First-principles data

Formula & Symmetry & System & Functional & Remark & Result & experiment \\
\hline
Cr2MnPt3Ni2 & Cmmm & - & PBEsol & not the ground state & spin polarisation of the electronic states near the Fermi level 29.39 % & - \\
hexagonal Li$_{6}$CoAs$_{2}$ (lithium cobalt arsenide) & #189 & - & LDA & - & spin polarisation of the electronic states near the Fermi level -43.46 %; maximum site-projected spin moment 1.049 μ_B & - \\
rhombohedral Fe$_{2}$O$_{3}$ (iron oxide) & #167 & - & PBEsol & - & spin polarisation of the electronic states near the Fermi level -98.51 %; maximum site-projected spin moment 0.939 μ_B & Fe2O3 (hematite, R-3c): ordered moment = 4.9 μB (for Fe, bulk) \\
tetragonal BaMnSb$_{2}$ (barium manganese antimonide) & #139 & - & PBEsol & not the ground state & spin polarisation of the electronic states near the Fermi level -7.29 %; maximum site-projected spin moment 3.405 μ_B & ordered moment = 3.95 μB (for Mn, at 4 K, by neutron diffraction, on a single crystal) \\
γ′-Fe$_{3}$NNi & - & - & PBEsol & - & spin polarisation of the electronic states near the Fermi level -44.41 %; maximum site-projected spin moment 2.271 μ_B & - \\
IrRh2Co9 & P-62m & - & PBE & - & spin polarisation of the electronic states near the Fermi level -33.75 %; maximum site-projected spin moment 1.771 μ_B & - \\
cubic intermetallic FePt & #221 & in the FeNi lattice & PBE & doubtful & spin polarisation of the electronic states near the Fermi level -47.50 % & - \\
cubic intermetallic CuRuCoNi & #216 & - & PBEsol & doubtful & spin polarisation of the electronic states near the Fermi level -25.31 % & - \\
cubic Rb$_{2}$CrF$_{6}$ (rubidium chromium fluoride) & #225 & (001) in-plane biaxial strain of +3% & PBEsol & - & spin polarisation of the electronic states near the Fermi level 100 %; maximum site-projected spin moment 1.885 μ_B; energy relative to the unstrained structure 1.398 meV atom⁻¹; average in-plane stress (tensile positive) 0.721 GPa & - \\
tetragonal intermetallic V$_{3}$PdHg$_{8}$ & #123 & - & optB86b-vdW & - & spin polarisation of the electronic states near the Fermi level 32.02 %; maximum site-projected spin moment 2.660 μ_B & - \\